{"compound": "TaWMo4P6", "space_group": "P1", "system": "neutral vacant Mo site (site 4 of 4), 36 atoms per supercell", "method": "r²SCAN+D3(BJ)", "electronic DOS in a window of about ±0.4 eV centered on the Fermi energy [states/eV per atom]": 0.378}
{"compound": "W2NiP3", "space_group": "C2/m", "system": "(100) surface plane, 18.2 Å thin film", "method": "PBEsol", "electronic DOS in a window of about ±0.2 eV centered on the Fermi energy [states/eV per atom]": 0.510}
{"compound": "SrCoNiP2", "space_group": "I-4m2", "system": "(100) surface plane, 7.6 Å thin film", "method": "PBEsol", "work function φ [eV]": 3.9}
{"compound": "CoPt", "space_group": "P4/nmm", "system": "(001) surface, 14.4 Å film", "method": "HSE12s", "remark": "doubtful: the cells may be in different spin or electronic states, so their differences needn't come from the stated change", "magnetic moment [μ_B/atom]": 1.2}
{"compound": "K2ZrF6", "space_group": "C2/c", "lab value": "a = 6.566, b = 11.444, c = 6.942 Å (295 K, synchrotron powder X-ray diffraction, on the paper's own axes)", "method": "HSE06", "a [angstrom]": 6.594, "length of lattice vector b [angstrom]": 11.55, "unit cell dimension c [angstrom]": 6.997}
{"compound": "KMnCl3", "space_group": "P21/m", "system": "(001) surface, 8.0 Å film", "method": "r2SCAN", "remark": "not the ground state", "magnetic moment [μ_B/atom]": 1.0}
{"compound": "Sb2AsSe2", "space_group": "C2/m", "system": "atomically thin sheet, layer count 1", "method": "r²SCAN+D3(BJ)", "ionization potential [eV]": 4.4}
{"compound": "TiCoNiZn", "space_group": "F-43m", "system": "neutral Zn antisite on the Ti site, 32 atoms per supercell", "method": "PBEsol", "average outward relaxation of the first-neighbor shell around the defect [angstrom]": -0.019, "displacement d_max of the most displaced host atom [angstrom]": 0.021}
{"compound": "Zr3N2", "space_group": "R3m", "system": "(11-20) surface plane, 8.0 Å thin film", "method": "PBEsol", "work function φ [eV]": 3.3}
{"compound": "NaO2Br", "space_group": "P2_1/c", "system": "neutral vacant Br site, 32 atoms per supercell", "method": "LDA", "remark": "doubtful", "total spin moment per cell [μB]": 0.000, "maximum local spin moment [μB]": 0.000}
{"compound": "Au2Sn", "space_group": "I4/mmm", "system": "(101) surface, 13.6 Å film", "method": "LDA", "remark": "doubtful: it includes the strain energy of another functional's geometry", "surface energy σ [J m-2]": 0.8}
{"compound": "Hf3Mo2Pd", "space_group": "Cmmm", "system": "neutral vacant Hf site (14-fold site), 24-atom supercell, referenced to the pure elements", "method": "PBEsol", "defect formation enthalpy ΔHf [eV]": 4.4}
{"compound": "Sr2La2O5", "space_group": "Cmce", "system": "(001) surface, 10.2 Å film", "method": "PBEsol", "electron affinity (EA) [eV]": 1.3}
{"compound": "CsCdN3O6", "space_group": "R3", "lab value": "a = 7.731, c = 9.417 Å (diffraction)", "method": "HSE06", "a [angstrom]": 7.818, "unit cell dimension c [angstrom]": 9.495}
{"compound": "CaZn4Si3", "space_group": "P4/mmm", "system": "neutral interstitial Ca, 32-atom supercell, referenced to the pure elements", "method": "BEEF-vdW", "remark": "doubtful: it includes the strain energy of another functional's geometry", "defect formation enthalpy ΔHf [eV]": 1.3}
{"compound": "GaAl5", "space_group": "P-3m1", "system": "neutral Ga antisite on the Al site (site 1 of 3), supercell size: 24 atoms, chemical potential limit: Ga-rich", "method": "SCAN", "remark": "doubtful: it includes the strain energy of another functional's geometry", "defect formation enthalpy ΔHf [eV]": 0.0}
{"compound": "MgPdGa", "space_group": "P-62m", "method": "r²SCAN-L", "electronic DOS in a window of about ±0.4 eV centered on the Fermi energy [states/eV per atom]": 0.364}
{"compound": "Zr2PdGa", "space_group": "P4/mmm", "system": "(110) surface plane, 10.7 Å thin film", "method": "PET-OMat-S (machine-learned potential)", "surface energy σ [J m-2]": 1.3}
{"compound": "ScPd5In2", "space_group": "I4/mmm", "system": "neutral In vacancy, 32-atom cell", "method": "HSEsol", "electronic DOS in a window of about ±0.4 eV centered on the Fermi energy [states/eV per atom]": 0.304}
{"compound": "CsCl-type PdCu", "method": "HSE06", "remark": "doubtful: the average over energy may be far from the value at the Fermi level itself, and can even change the other way", "electronic DOS in a window of about ±0.4 eV centered on the Fermi energy [states/eV per atom]": 0.418}
{"compound": "Ba5Ga", "space_group": "P4/mmm", "method": "PBEsol", "V/N [Å3/atom]": 49}
{"compound": "MgNiO3", "space_group": "R-3", "system": "neutral Mg antisite on the Ni site, 40 atoms per supercell", "method": "PBEsol", "total spin moment per cell [μB]": 2, "maximum local spin moment [μB]": 0.204}
{"compound": "NaBaSrO6I", "space_group": "F-43m", "method": "LDA", "formation enthalpy [eV atom⁻¹]": -2.2}
{"compound": "Ba2AuO4", "space_group": "I4/mmm", "method": "PBEsol", "min. optical phonon freq. at Γ (imag. as negative) [cm⁻¹]": 84.66}
{"compound": "V3Pd2", "space_group": "I4/mmm", "system": "neutral O interstitial, 25 atoms per supercell", "method": "HSE06", "electronic DOS in a window of about ±0.4 eV centered on the Fermi energy [states/eV per atom]": 0.603}
{"compound": "Ag2Al2S2TeSe", "space_group": "P1", "method": "HSE06", "calculated electronic band gap [eV]": 2.5}
{"compound": "P2Te3", "space_group": "C2/m", "method": "rVV10", "electronic DOS in a window of about ±0.4 eV centered on the Fermi energy [states/eV per atom]": 0.211, "Voigt–Reuss–Hill shear modulus [GPa]": 23.82, "Hill-averaged Young's modulus [GPa]": 59.38, "Poisson's ratio (Voigt–Reuss–Hill average)": 0.246}
{"compound": "Sc8Ta", "space_group": "I4/mmm", "system": "neutral H interstitial, 27 atoms per supercell", "method": "r2SCAN", "electronic DOS in a window of about ±0.4 eV centered on the Fermi energy [states/eV per atom]": 1.358}
{"compound": "Cr3C2", "space_group": "Cmcm", "system": "Si incorporated on the C sublattice (6-fold site), 1 in every 12 substituted", "method": "optB88-vdW", "remark": "doubtful: it includes the strain energy of another functional's geometry", "ΔE_sub [eV]": 3.7}
{"compound": "V6IrAl", "space_group": "Pm-3", "system": "neutral Ir antisite on the Al site, 32-atom supercell, referenced to the pure elements", "method": "LAK", "remark": "doubtful: it includes the strain energy of another functional's geometry", "defect formation enthalpy ΔHf [eV]": -1.4}
{"compound": "Sc2ZrGaN", "space_group": "P4/mmm", "system": "neutral vacant Sc site, 30-atom supercell, referenced to the pure elements", "method": "mBEEF", "remark": "doubtful: it includes the strain energy of another functional's geometry", "defect formation enthalpy ΔHf [eV]": 1.5}
{"compound": "Sc2ZrN3", "space_group": "Immm", "method": "HSE06", "electronic DOS in a window of about ±0.2 eV centered on the Fermi energy [states/eV per atom]": 0.159}